Calculated properties

r²SCAN+rVV10 gives RhSeF [P3m1, No. 156] a rms displacement along one axis at 0 K (Rh) of 0.035 Å, a rms displacement along one axis at 0 K (Se) of 0.038 Å and a rms displacement along one axis at 0 K (F) of 0.064 Å. r2SCAN meta-GGA gives Y₂BeO₄ [Pnma, No. 62] (remark: without LO-TO splitting) a top optical phonon of 1083 cm⁻¹. r2SCAN meta-GGA gives HP-clinoenstatite magnesium metasilicate a specific heat at 300 K of 0.811 J/(g K). r²SCAN+SOC gives n-type carriers in CsCuF₄ [I4/mcm, No. 140] (remark: The electrons are so heavy that they may hop rather than move in bands, which the calculation assumes) a Seebeck coefficient at 300 K (doping 1e+18 per cm³) of -777 μV/K, a Seebeck coefficient at 300 K (doping 1e+19 per cm³) of -579 μV/K, a Seebeck coefficient at 300 K (doping 1e+20 per cm³) of -381 μV/K and a Seebeck coefficient at 300 K (doping 1e+21 per cm³) of -186 μV/K. r²SCAN+U gives Ba₃MnSb₂O₉ [P-3m1, No. 164] (at T = 300 K) a lattice thermal conductivity within one 100 nm grain (a) of 3.4 W/(m K), a lattice thermal conductivity within one 100 nm grain (b) of 3.4 W/(m K) and a lattice thermal conductivity within one 100 nm grain (c) of 2.8 W/(m K). r²SCAN+rVV10 predicts that SnGeSe₂ [Pmc2₁, No. 26] (at T = 600 K) has a median speed (heat carriers along the worst direction) of 1.3 km/s and a median lifetime (heat carriers along the worst direction) of 9.0 ps. r²SCAN+rVV10 predicts that molybdenum diselenide [P-6m2, No. 187] (remark: without LO-TO splitting) has a top optical phonon of 354 cm⁻¹. When MoSe2 (monolayer, P63/mmc) is measured, the highest zone-centre phonon is 355.1 cm⁻¹ (monolayer, 4 K, near-resonant Raman). r²SCAN+U predicts that Ba₂MnTaO₆ [I4/mmm, No. 139] has a rms displacement along one axis at 298 K (Ba) of 0.074 Å, a rms displacement along one axis at 298 K (Mn) of 0.065 Å, a rms displacement along one axis at 298 K (Ta) of 0.054 Å and a rms displacement along one axis at 298 K (O) of 0.081 Å. r2SCAN meta-GGA gives PtSi₃P₂ [P1, No. 1] (remark: without LO-TO splitting) a top optical phonon of 517 cm⁻¹. r²SCAN+SOC gives Lu₃BC₃ [Cmcm, No. 63] (remark: The undoped crystal's own electrons and holes change the coefficient by 10 μV/K or more up to 10²¹ per cm³ at 300 K, up to 10²¹ at 600 K and up to 10²¹ at 900 K, and the second set's often at heavier doping and lower temperature too. Those values, of which some even have their sign reversed, hang on the overlap, and on giving electrons and holes the same relaxation time. r2SCAN can close a real gap. HSE06 gives these bands no gap) a undoped conductivity over relaxation time (c, 300 K) of 89 ×10¹⁸ per Ω m s, a undoped conductivity over relaxation time (c, 600 K) of 90 ×10¹⁸ per Ω m s and a undoped conductivity over relaxation time (c, 900 K) of 90 ×10¹⁸ per Ω m s. r²SCAN+U predicts that suzukiite (BaVSi₂O₇) (at T = 600 K) has a median speed (heat carriers along the worst direction) of 2.7 km/s and a median lifetime (heat carriers along the worst direction) of 6.8 ps. r²SCAN+rVV10 gives BeCdSn₂As₄ [I-4, No. 82] a volume of 24.8 Å³ per atom.